DFT results

Al₃Cu₂Mn (Cmmm)
functional: HISS
remark: doubtful: it relaxed to a cell whose proportions differ from the given one's by over 8%
magnetic moment per atom: 0.0 μ_B/atom

Cd3Mn3S2Se4 (P-3m1)
functional: HSE
remark: not the ground state
magnetic moment per atom: 1.2 μ_B/atom

TaGdO₄ (P2/c), +2% equibiaxial strain in (001), other strain components zero
functional: r²SCAN
magnetic moment per atom: 1.2 μ_B/atom
experiment: unstrained TaGdO4 (C2/c): saturation moment per atom = 1.147 μB (powder, saturating magnetisation at 2 K and 9 T)

NiFe₇N₂ (I4/mmm)
functional: HSE
magnetic moment per atom: 2.1 μ_B/atom

rutile MoO2 (P42/mnm)
functional: optB88-vdW
magnetic moment per atom: 0.6 μ_B/atom

Pt₂PdCoN (P4/mmm)
functional: HSE12s
remark: doubtful: it relaxed to a cell whose proportions differ from the given one's by over 8%
magnetic moment per atom: 0.6 μ_B/atom

CoTi₅ (P4/mmm)
functional: HSE
magnetic moment per atom: 0.0 μ_B/atom

SnCuF₆ (P1̄), ε_[010] = -1.5%, uniaxial
functional: r²SCAN
magnetic moment per atom: 0.1 μ_B/atom

MnPdO₂ (R3̄m)
functional: PBEsol+SOC
magnetic moment per atom: 0.8 μ_B/atom

Ba2FeO2F2 (I4/mmm), on the lattice of Sr2FeO2F2
functional: GGA-PBEsol
magnetic moment per atom: 0.4 μ_B/atom

ilmenite TiNiO₃, ε_[11̄00] = +4.5%, uniaxial
functional: r2SCAN+rVV10
remark: not the ground state
magnetic moment per atom: 0.4 μ_B/atom
experiment: unstrained TiNiO3 (R-3): saturation moment per atom = 0.446 μB (in a saturating field, 1.5 K, pulsed-field magnetisation)

BaOsAsO6 (P312)
functional: r2SCAN+rVV10
remark: not the ground state
magnetic moment per atom: 0.3 μ_B/atom